Calculated properties

At the r2SCAN meta-GGA level, rock-salt NaCl (Fm-3m) shows a B/G of 1.61, a compressional wave velocity of 4.78 km s⁻¹, a transverse elastic wave velocity vt of 2.79 km s⁻¹, a mean sound velocity vm of 3.09 km s⁻¹, a characteristic Debye temperature Θ of 328 K and a κ_min of 0.73 W/(m K). Experiment gives it a longitudinal speed of sound of 4.55 km/s (halite, isotropic polycrystalline average), a transverse speed of sound of 2.607 km/s (295 K, Voigt-Reuss-Hill average of measured elastic constants) and a Debye temperature of 278 K (NaCl type, 298 K, diffraction, X-ray Debye-Waller factors). At the r2SCAN+rVV10 level, AgSn₂TeS₃ (R-3m, no. 166) shows a B/G of 2.90, a compressional wave velocity of 3.68 km s⁻¹, a transverse elastic wave velocity vt of 1.79 km s⁻¹, a mean sound velocity vm of 2.01 km s⁻¹, a characteristic Debye temperature Θ of 203 K and a κ_min of 0.46 W/(m K). At the r2SCAN meta-GGA level, intermetallic TiIr₄Zn₂Ga (P4/mmm, no. 123) (remark: metallic, and in good metals electrons carry most of the heat) shows a B/G of 2.21, a compressional wave velocity of 5.09 km s⁻¹, a transverse elastic wave velocity vt of 2.70 km s⁻¹, a mean sound velocity vm of 3.02 km s⁻¹, a characteristic Debye temperature Θ of 375 K and a κ_min of 1.0 W/(m K). At the r2SCAN meta-GGA level, ZrCoBC (P4/nmm, no. 129) (remark: metallic, and in good metals electrons carry most of the heat) shows a B/G of 1.83, a compressional wave velocity of 7.84 km s⁻¹, a transverse elastic wave velocity vt of 4.41 km s⁻¹, a mean sound velocity vm of 4.90 km s⁻¹, a characteristic Debye temperature Θ of 666 K and a κ_min of 1.9 W/(m K).